DFT results

TaMnIrRh intermetallic in I-4m2, #119, neutral missing manganese atom, 32-atom supercell, elemental reference states
functional: HSE06
remark: doubtful: it includes the strain energy of another functional's geometry
ΔEf: 1.67 eV

WMo3S4Se4 in Imm2, Fe substituting for Mo (next to 3 S and 3 Se), 1 in 6
functional: vdW-DF2
net μ_spin per cell: 2 Bohr magnetons
maximum local spin moment: 1.928 Bohr magnetons

Hf8Al in I4/mmm, (001) surface, 4.3 Å film
functional: PBEsol
electron work function: 3.87 eV

SrLa5Ag6 intermetallic in Cmmm, #65, (010) face, 8.0 Å slab
functional: HSE06
electron work function: 2.86 eV

Mg8N4HF3 in R-3m, #166
functional: r2SCAN
cell volume per atom: 11.0 Å3/atom

TiVAl2 in P4/mmm, (110) surface, 5.8 Å film
functional: r2SCAN
remark: doubtful
surface energy per unit area: 1.72 J m-2

rubidium copper iodide RbCu2I3 in Pnma, #62, (001) face, 16.6 Å slab
functional: HSE12s
calculated smallest valence-to-conduction band gap at the same k-point: 3.799 eV

rubidium aluminum sulfide RbAlS2 in Ama2, #40, (110) face, 13.1 Å slab
functional: PBEsol
valence band maximum below the vacuum level: 5.34 eV

Cs2GeCl4Br2 in I4/mmm
functional: PET-OMAD-S (machine-learned potential)
bulk elastic modulus: 11 GPa

TiS3 in P21/m
functional: HSE06
calculated maximum gap around the Fermi energy: 1.086 eV
calculated E_gap (HOMO-LUMO): 1.086 eV
experiment: optical gap 1.07 eV (at an unstated temperature, from the photocurrent's spectrum, on interconnected ribbons)

tungsten aluminum selenide W4AlSe8 in F-43m, #216
functional: HSE06
N(E) within ~0.4 eV of EF: 0.547 states/eV per atom

Fe2CoNi intermetallic in R3m, #160, (11-20) face, 7.4 Å slab
functional: HSE06
net magnetization: 2.25 μ_B/atom

lanthanum zirconium tantalum nitride LaZrTaN3 in P2_1/m, #11, carbon replacing nitrogen (4-fold site), substituted fraction x = 1/12
functional: optPBE-vdW
substitution energy: 2.22 eV

Pd4Cu3In2 intermetallic in C2/m, #12, (010) face, 6.0 Å slab
functional: HSE06
remark: doubtful: it includes the strain energy of another functional's geometry
surface energy per unit area: 1.26 J m-2

Mn2Fe4Ni in R-3m
functional: r2SCAN
N(E) within ~0.2 eV of EF: 1.442 states/eV per atom

PdTeSe in P2_1/m, #11, (010) face, 9.8 Å slab
functional: r2SCAN
surface energy per unit area: 0.68 J m-2

ordered Rb0.5K0.5IO3 in Pm, #6, neutral missing oxygen atom (1-fold site), 30-atom supercell, elemental reference states
functional: MACE-MPA-0 (machine-learned potential)
ΔEf: 1.65 eV

TiAuZn2 intermetallic in Fm-3m, #225
functional: PET-OMAD-S (machine-learned potential)
remark: without LO-TO splitting
maximum zone-center phonon frequency (no LO-TO splitting): 246 cm^-1

La2AgAs in Cmcm
functional: HSE06
calculated Eg: 0.00 eV

MgZrPd2 intermetallic in Fm-3m, #225, (110) face, 6.9 Å slab
functional: PBEsol
electron work function: 4.05 eV

nickel mercury fluoride NiHgF6 in R-3, #148, neutral lithium at an interstitial site, 32 atoms/cell
functional: r2SCAN
maximum host-atom displacement Δr_max: 0.361 Å

PtAu2Sn3 intermetallic in R-3c, #167, indium replacing tin, substituted fraction x = 1/12
functional: PBEsol
substitution energy: -0.02 eV

calcium iridium boride CaIrB in C2/m, #12
functional: r2SCAN
N(E) within ~0.4 eV of EF: 0.262 states/eV per atom

MnSn2O2Cl2 in C2/m, sheet, 2 layers
functional: rVV10
remark: not the ground state
calculated Eg: 0.93 eV